Formula; Space group; Theory; Remark; E_form [eV atom⁻¹]; experiment
Ag2BaGa6Sr; Amm2; DFT-r2SCAN; -; -0.4; -
Pd7Sb; Fm-3m; MACE-MPA-0 (machine-learned potential); -; -0.2; -
AlN2RuZr4; P-6m2; DFT (LDA); doubtful: it includes the strain energy of another functional's geometry; -1.2; -
AlBaGe2In; P3m1; WC; -; -0.4; -
IrLa; P6_3/mmc; MACE-MPA-0 (machine-learned potential); -; -0.7; -
AgNbNi4; F-43m; optB88-vdW; -; -0.2; -
Sr2PdAlGa2; P-6m2; DFT-r2SCAN; -; -0.6; -
AlC2V3; P6_3/mmc; DFT-HSE06; -; -0.7; -
H2ILi; P2_1/m; r2SCAN+D4; -; -0.8; -
wurtzite boron monophosphide; -; DFT-HSE06; doubtful: it includes the strain energy of another functional's geometry; -0.5; BP (F-43m): formation enthalpy = -115 kJ/mol (give or take 0.024, from β-rhombohedral boron and white phosphorus, at 298 K, by fluorine combustion calorimetry)
BaIrGe2; R-3m; OFR2; -; -0.6; -
BaGeN2; P4/nmm; DFT (LDA); -; -0.5; -
BeCdSe2; Pna2_1; OFR2; doubtful: it includes the strain energy of another functional's geometry; -0.7; -
AlW2; P-3m1; SevenNet-0 (machine-learned potential); -; -0.1; -
Mo2PSn; Pmn2_1; DFT-HSE06; -; -0.2; -
Ba2La2O2S3; C2/m; DFT-r2SCAN; -; -2.9; -
AsScSe3; P2_1/m; DFT-r2SCAN; -; -1.0; -
Ga2Al3P2Sb3; R3m; DFT (LDA); doubtful: it includes the strain energy of another functional's geometry; -0.2; -
Cu5Pt2Rh; I4/mmm; r2SCAN+SOC; -; -0.1; -
AuO6ScSr2; Fm-3m; DFT (LDA); doubtful: it includes the strain energy of another functional's geometry; -2.5; -
Nb2Ru3Ti; P4/mmm; DFT-PBEsol; -; -0.4; -
Cd2Cl4I2Mn; C2/m; optPBE-vdW; -; -1.1; -
AgNiCu2; Pmm2; optPBE-vdW; -; 0.1; -
InN6Sc5; P-3m1; DFT-r2SCAN; -; -1.8; -